Computed values

Formula  Space group  Case  observed  Method  Volume [Å³ per atom]
HgZn₃S₂Se₂  No. 160  under biaxial strain of +1% in the (0001) plane  -  GGA-PBEsol  23
Bi₂Si₂O₇  No. 12  under biaxial strain of +0.5% in the (001) plane  -  MACE-MPA-0 (machine-learned potential)  14
CO2  P42/mnm  started as P41212  CO2 (Pa-3): volume = 14.82 Å³/atom (150 K, diffraction)  r2SCAN+D4  14
AlBiS  Cmc21  -3% biaxial strain in the (001) plane  -  GGA-PBEsol  26
CoPtNi₅  No. 160  -  -  r²SCAN  12
SnGeSi₄N₈  No. 6  ε_[100] = -0.5%, uniaxial  -  GFN1-xTB (tight binding)  12
Mg3P2  C2/m  -1.6% biaxial strain in the (001) plane  unstrained Mg3P2 (Pn-3m): volume = 20.75 Å³/atom (diffraction)  mBEEF  19
CuSn2  Fm-3m  -  -  HSE12s  22
C₄H₄O₂  No. 4  -  volume = 10.37 Å³/atom (118 K, diffraction)  r2SCAN+rVV10  9
K₂NaLaF₆  No. 87  under biaxial strain of -1.5% in the (001) plane  -  r²SCAN  17
Cu₆GaSb  No. 25  -  -  r²SCAN  13
ScNi₆Zn  No. 187  -  -  SevenNet-l3i5 (machine-learned potential)  12